[HSE06 hybrid DFT] triclinic BaCu2GeS3Se (P1, #1): computed Eg^dir = 1.893 eV
[mBJ] rhombohedral CdIn2SnO6 (R-3, #148): computed Eg^dir = 2.958 eV
[HSE06 hybrid DFT] AgAlS2 (C2), on the lattice of AuAlS2: computed Eg^dir = 2.709 eV [observed: unstrained AgAlS2 (I-42d): band gap 3.13 eV (single crystal, room-temperature gap)]
[r2SCAN meta-GGA] monoclinic CaMg3H4P4 (P2, #3) (remark: doubtful: it relaxed to a cell whose proportions differ from the given one's by over 8%): computed Eg^dir = 2.214 eV
[SCAN] orthorhombic Sb2Se3 (Pnma, #62): computed Eg^dir = 1.029 eV [observed: smallest direct gap 1.22 eV]
[HSE06 hybrid DFT] orthorhombic InAlAsSb (Pmm2, #25), at a pressure of 1 GPa: computed Eg^dir = 0.884 eV
[TM] cubic BeTe (F-43m, #216), uniaxial strain ε = -1.5% along [001]: computed Eg^dir = 3.625 eV [observed: unstrained BeTe (zinc blende, F-43m): smallest direct gap 4.1 eV (300 K, optical reflection)]
[GAM] orthorhombic Sr3PbS4 (Pmmm, #47): computed Eg^dir = 2.582 eV